Computed values

Pd$_5$In$_2$ in Cccm by HSE → computed band gap 0.00 eV
cubic LaTiO$_3$ in Pm$\bar{3}$m by SCAN → volume 12.2 Å³ per atom; vs expt.: volume = 12.05 Å³/atom (diffraction)
ordered ZnTe$_{0.25}$S$_{0.25}$Se$_{0.5}$ in Cm, -2.4% uniaxial strain along [010] by r²SCAN → lattice constant a 13.29 Å, lattice constant b 7.872 Å, lattice constant c 9.677 Å, density 5.220 g/cm³, mean distance to the nearest neighbour 2.407 Å, shortest distance from Se to its first shell of neighbours 2.422 Å
Ta$_5$VCoSb in Pmm2 by PBEsol+SOC → magnetic moment 0.20 μB per atom
KVCl$_6$ in F$\bar{4}$3m, +2% uniaxial strain along [111] by r²SCAN → energy relative to the unstrained cell 0.358 meV/atom, uniaxial stress, positive in tension 0.294 GPa
BaAl$_2$O$_4$ in P6$_3$22, -1.2% biaxial strain in the (0001) plane by rigid-ion Morse (force field) → volume 14.5 Å³ per atom; vs expt.: unstrained BaAl2O4 (P6322): volume = 14.82 Å³/atom (diffraction)
Cu2ZnSiSe4 in Pmn21, at 1 GPa by HSE → computed band gap 1.77 eV; vs expt.: Cu2ZnSiSe4 (wurtz-stannite, Pmn21) at ambient pressure: band gap = 2.2 eV (300 K, indirect)
Ni$_2$Te in Cmcm by vdW-DF-cx → density of states within about 0.2 eV of the Fermi level 1.174 states/eV per atom